Computed values

When calcium metavanadate (CaV2O6) (C2/m) is calculated with PBE, the mean atomic volume is 15.7 Å³/atom.
When Sr2SnS4 (Ama2) (uniaxial [100] strain of -2%) is calculated with r2SCAN, the mean atomic volume is 27.2 Å³/atom. In the lab, unstrained Sr2SnS4 (Ama2) shows a volume of 26.61 Å³/atom (diffraction).
We ran PBEsol on Li2Cd2NAs (R3m) and found that its mean atomic volume is 16.3 Å³/atom.
When Co3Ni5B4 (Amm2) (at 8 GPa) is calculated with PBE, the mean atomic volume is 8.5 Å³/atom.
When TaOS (Cmmm) is calculated with r2SCAN, the mean atomic volume is 15.3 Å³/atom.
When YScIn2N4 (P2/m) is calculated with PET-OMat-S (machine-learned potential), the mean atomic volume is 13.1 Å³/atom.
We ran PET-OMat-S (machine-learned potential) on RuFeTe2Se2 (P2/m) ((100) biaxial strain, ε = +1.5%) and found that its mean atomic volume is 20.4 Å³/atom.
When NaYS2 (R-3m) is calculated with PBE, the mean atomic volume is 22.9 Å³/atom. As measured, NaYS2 (R-3m) has a volume of 22.49 Å³/atom (302 K, diffraction).
When ScBN2 (P-62m) is calculated with rev-vdW-DF2, the mean atomic volume is 10.7 Å³/atom.
We ran PBE on MgZnSe2 (P4/mmm) and found that its mean atomic volume is 20.2 Å³/atom.
When Ru3ZnN (Pm-3m) is calculated with PET-OMat-S (machine-learned potential), the mean atomic volume is 12.8 Å³/atom.
When Ga2AlN3 (P3m1) (+3% biaxial strain in the (0001) plane) is calculated with PET-MAD-S 1.6 (machine-learned potential), the mean atomic volume is 11.6 Å³/atom.
We ran PBE on La2TiVO6 (P4/mmm) and found that its mean atomic volume is 12.2 Å³/atom.
When SrNbO3 (Cmcm) (at 5 GPa) is calculated with PBE, the mean atomic volume is 12.6 Å³/atom. In the lab, SrNbO3 (Pnma) at ambient pressure shows a volume of 13.07 Å³/atom (diffraction).
We ran PET-OMAD-S+D3(BJ) (machine-learned potential) on W2S3Se (Pmm2) (+1% uniaxial strain along [001]) and found that its mean atomic volume is 17.2 Å³/atom.
When MoNbSe4 (P-6m2) (at 4 GPa) is calculated with PBE+D3(BJ), the mean atomic volume is 19.1 Å³/atom.
When SrCuOS (Pmmm) is calculated with MACE-MPA-0 (machine-learned potential), the mean atomic volume is 18.5 Å³/atom.
When In2GaScN4 (I-4) ((100) biaxial strain, ε = +0.8%) is calculated with CHGNet 0.3.0 (machine-learned potential), the mean atomic volume is 14.7 Å³/atom.
We ran PBE on Nb2Se5 (I4/mmm) (at 3 GPa) and found that its mean atomic volume is 37.0 Å³/atom.
We ran r2SCAN on Hf2ZrO6 (I4/mmm) (at 8 GPa) and found that its mean atomic volume is 10.5 Å³/atom.
We ran optB88-vdW on titanium orthosilicate (TiSiO4) (F-43m) and found that its mean atomic volume is 21.0 Å³/atom.
When PdNiSi (P3m1) (uniaxial [1-100] strain of +0.5%) is calculated with r2SCAN (remark: doubtful: it relaxed to a cell whose proportions differ from the given one's by over 8%), the mean atomic volume is 13.2 Å³/atom.
When MgCdZnO3 (P1) (Cm site ordering, fraction of unlike pairs = 56%) is calculated with PBEsol, the mean atomic volume is 13.2 Å³/atom.
We ran r2SCAN on zinc-blende AlP (F-43m) (+0.8% uniaxial strain along [110]) and found that its mean atomic volume is 20.6 Å³/atom.
We ran r2SCAN+rVV10 on TaCoNiSi2 (I-4m2) and found that its mean atomic volume is 12.5 Å³/atom.
When GaAlSb2 (R3m) (uniaxial [0001] strain of -0.75%) is calculated with LDA, the mean atomic volume is 28.0 Å³/atom.
When elpasolite cesium lithium yttrium chloride (Fm-3m) (at 1.5 GPa) is calculated with PBE, the mean atomic volume is 28.0 Å³/atom. Measurements on Cs2LiYCl6 (Fm-3m) at ambient pressure find a volume of 28.82 Å³/atom (diffraction).
When In2PAs (P3m1) ((0001) biaxial strain, ε = +3%) is calculated with LDA, the mean atomic volume is 27.2 Å³/atom.
When TaNbO5 (P21/m) ((001) biaxial strain, ε = -1.5%) is calculated with PBEsol, the mean atomic volume is 13.6 Å³/atom.
We ran PET-OMAD-S (machine-learned potential) on Zr5Nb2N7 (C2/m) and found that its mean atomic volume is 11.4 Å³/atom.
We ran PBE on TaWCSi (R3m) ((0001) biaxial strain, ε = -1%) and found that its mean atomic volume is 13.6 Å³/atom.
When FeNiO2 (C2/m) (uniaxial [010] strain of +1%) is calculated with SevenNet-l3i5 (machine-learned potential) (remark: doubtful: it relaxed to a cell whose proportions differ from the given one's by over 8%), the mean atomic volume is 10.2 Å³/atom.